Calculated properties

1. Co2Pt3 (space group C2/m): MS0 N(E) within ~0.2 eV of E_F 0.584 states/eV per atom, spin polarization near E_F -10.42 %, largest local magnetic moment (spin contribution) 2.176 μB
2. C3H20N4S10 (space group Fmm2), at 0.5 GPa: r2SCAN+D3(BJ) distance from sulfur to the furthest atom in its first coordination sphere 1.724 Å, (V − V_0)/V_0 -3.724 %
3. Pt3 Se8 Ta1 (space group C2/m), under uniaxial strain of -0.8% in the [001] direction: r2SCAN+D3(BJ) unit-cell edge length a 23.74 Å, b-axis length 3.683 Å, cell length c 6.313 Å, theoretical density 8.738 g/cm^3, mean nearest-neighbour (NN) spacing 2.524 Å, minimum first-shell coordination distance d_min of Ta 2.565 Å
4. Ru4Cu3Ag2 (space group Imm2), at 4 GPa: r2SCAN N(E) within ~0.2 eV of E_F 0.881 states/eV per atom
5. Ba1 O6 Rh1 S1 (space group P312), shear strain of +2.25% between the [0001] and [11-20] directions: PBEsol+DMFT largest long-lived d-shell local moment in the paramagnetic state 0.767 μB, largest equal-time local magnetic moment of any d shell 1.398 μB
6. Ba1 Cd2 (space group Imma): PBEsol volume 30.2 A^3/atom
7. Ba1 Bi1 Cu1 Te3 (space group Cmcm): r2SCAN median ħω of optical transitions 3.112 eV
8. Bi1 Sc1 Ta1 (space group I4/mmm): optPBE-vdW volume 22.6 A^3/atom
9. Co4 Cu4 Ru1 (space group I4/mmm): PBEsol magnetization M 0.86 μ_B/atom
10. Co1 Se5 Ta1 (space group Cmcm), keeping the TaCoTe5 lattice: r2SCAN calculated VBM–CBM gap 0.00 eV
11. W2GaC (space group R-3m), on the lattice of Nb2GaC: r2SCAN-L N(E) within ~0.2 eV of E_F 0.958 states/eV per atom, average Fermi velocity 3.787 10⁵ m/s
12. FeNi5 (space group P4/mmm), +2% biaxial strain in the (001) plane: PBEsol strain component in the direction normal to (001) -2.245 %
13. K2WF6 (space group P-62m): PET-OMat-S (machine-learned potential) (remark: without LO-TO splitting) top zone-centre optical mode 504 cm⁻¹
14. In1 S1 Sb1 Se2 (space group P3m1), under uniaxial strain of +0.5% in the [11-20] direction: rev-vdW-DF2 strong-absorption edge at α = 10 × 10⁴ cm⁻¹ 1.500 eV, reflectance at 589 nm 43.76 %, real part of the complex refractive index at 589 nm 3.917, imaginary part of the refractive index at 589 nm 1.918, real part of the complex refractive index at 193 nm 1.192, imaginary part of the refractive index at 193 nm 1.584
15. Ir3 Si1 (space group I4/mcm), (001)-plane biaxial strain: +1.5%: PET-OMAD-S (machine-learned potential) E_strained − E_unstrained 9.109 meV/atom, mean in-plane stress σ_∥ (positive = tensile) 6.831 GPa
16. Al1 Cd1 Li1 Te3 (space group Cm): HSE06 electron effective mass m* 0.20 m₀
17. LiF5 (space group I41/amd): r2SCAN calculated direct band gap 1.250 eV
18. N2 Ta1 Ti1 Zr2 (space group Amm2): r2SCAN N(E) within ~0.2 eV of E_F 0.418 states/eV per atom
19. RuAsSe (space group P21): r2SCAN volume 17.7 A^3/atom
20. Al5 As7 Ga1 In1 (space group R3m): PET-OMAD-S (machine-learned potential) wavenumber of the lowest-lying optical phonon at the Brillouin zone centre (negative if imaginary) 30.36 cm⁻¹
21. B1 Cl5 H3 N1 Pb1 Si1 (space group P21/m): r2SCAN+D3(BJ) electron effective mass m* 1.11 m₀
22. Cu1 Pd2 Sn1 (space group P4/mmm): r2SCAN theoretical density 10.64 g/cm^3, mean nearest-neighbour (NN) spacing 2.717 Å, unit-cell edge length a 3.971 Å, cell length c 7.816 Å, average Cu-site bond length (12 nearest neighbors) 2.755 Å [measured: Cu1 Pd2 Sn1 (cabriite): density = 10.7 g/cm³]
23. As1 Ga4 N1 P2 (space group Pmm2): r2SCAN calculated direct band gap 0.598 eV
24. As2 Be1 C1 (space group I-42d): r2SCAN volume 15.3 A^3/atom
25. Y6Ru4ZnCd (space group P4/mmm), at 3 GPa: r2SCAN unit-cell edge length a 3.405 Å, cell length c 42.44 Å, theoretical density 7.528 g/cm^3, mean nearest-neighbour (NN) spacing 2.940 Å, minimum first-shell coordination distance d_min of Ru 2.880 Å, distance from ruthenium to the furthest atom in its first coordination sphere 2.963 Å
26. Cd1 Hg1 S1 Te1 (space group R3m): r2SCAN E_f -0.39 eV atom⁻¹
27. Cu1 In4 Ni2 (space group R-3m): AM05 E_f 0.04 eV atom⁻¹
28. Na3AlF6 (space group I4/mmm), at 15 GPa: PBEsol calculated direct band gap 5.740 eV
29. Mo2 Nb1 W5 (space group Cmmm): PBEsol (remark: without LO-TO splitting) top zone-centre optical mode 281 cm⁻¹
30. In1 Nb1 O8 P2 (space group C2/m): PBEsol volume 15.6 A^3/atom
31. LaAlGe (space group P-6m2): PBEsol volume 22.8 A^3/atom [measured: LaAlGe (I41md): volume = 23.23 Å³/atom (diffraction)]
32. CuC2N3 (space group Pnma), -2% biaxial strain in the (001) plane: r2SCAN (remark: doubtful) orientationally averaged effective hole mass (harmonic average) 3.106 m₀